First-principles data

* Sr7CaN3 (P3m1): r2SCAN+rVV10 volume 32 Å³ per atom
* Nb7Se12 (C2/m): r2SCAN+rVV10 volume 21 Å³ per atom
* FeNb2O6 (Pbcn): r2SCAN+U volume 12 Å³ per atom; vs measured: volume = 11.47 Å³/atom (diffraction)
* PdxPt1−xSi (x = 0.5) (Pnma), randomly mixed alloy: r2SCAN volume 15 Å³ per atom
* La2Ir (P-3m1): r2SCAN+rVV10 volume 34 Å³ per atom
* MnGeTe4 (P2/m): r2SCAN+rVV10 volume 27 Å³ per atom
* Sn1−xSix (x = 0.033) (Fd-3m), randomly mixed alloy: r2SCAN volume 35 Å³ per atom
* Ga2Te5 (I4/m): r2SCAN+rVV10 volume 31 Å³ per atom
* La6Ir2O (P2_1/c): r2SCAN volume 28 Å³ per atom
* 6H-perovskite Ba3NiRu2O9: r2SCAN+U volume 14 Å³ per atom
* RuxCr1−xSi (x = 0.25) (P2_13), randomly mixed alloy: r2SCAN volume 13 Å³ per atom
* CdxZn1−xGeAs2 (x = 0.25) (I-42d), randomly mixed alloy: r2SCAN+rVV10 volume 23 Å³ per atom
* Mg4Al (Immm): r2SCAN volume 21 Å³ per atom
* SrGe2I6 (C2/m): r2SCAN+rVV10 volume 39 Å³ per atom
* Ba2Mn0.5Zn0.5ReO6 (Fm-3m), randomly mixed alloy: r2SCAN+U volume 14 Å³ per atom
* (AlxCo1−x)2O3 (x = 0.875) (R-3c), randomly mixed alloy: r2SCAN volume 8 Å³ per atom
* LiInBr4 (C2/m): r2SCAN+rVV10 volume 27 Å³ per atom
* BaPdGa (P4/nmm): r2SCAN+rVV10 volume 27 Å³ per atom
* Ruddlesden-Popper Ba2ZrO4 (I4/mmm): r2SCAN volume 17 Å³ per atom; vs measured: volume = 17.16 Å³/atom (diffraction)
* (FexIn1−x)2O3 (x = 0.125) (R-3c), randomly mixed alloy: r2SCAN+U volume 12 Å³ per atom
* PdTe1−xBix (x = 0.75) (P6_3/mmc), randomly mixed alloy: r2SCAN volume 22 Å³ per atom
* SrCaIrSi (R3m): r2SCAN+rVV10 volume 29 Å³ per atom
* Sc5Si2.25Sn0.75 (P6_3/mcm), randomly mixed alloy: r2SCAN volume 21 Å³ per atom
* Sc2Ge1.8Si0.2O7 (C2/m), random alloy: r2SCAN volume 12 Å³ per atom
* Sr2RhSi (R3m): r2SCAN+rVV10 volume 31 Å³ per atom
* RhVSe4 (Cm): r2SCAN+rVV10 volume 20 Å³ per atom
* C8H6Cl2O4 (Pnma): r2SCAN+rVV10 volume 11 Å³ per atom
* CO2 (P4_2/mnm): r2SCAN+rVV10 volume 13 Å³ per atom; vs measured: CO2 (Pa-3): volume = 14.82 Å³/atom (150 K, diffraction)
* ZnGe(As1−xPx)2 (x = 0.375) (I-42d), randomly mixed alloy: r2SCAN volume 22 Å³ per atom
* HgxZn1−xSe (x = 0.486) (F-43m), randomly mixed alloy: r2SCAN+rVV10 volume 25 Å³ per atom
* In0.896Ga0.104Se (P63/mmc), random alloy: r2SCAN+rVV10 volume 29 Å³ per atom
* V1.5Mo1.5B2 (P4/mbm), random alloy: r2SCAN volume 11 Å³ per atom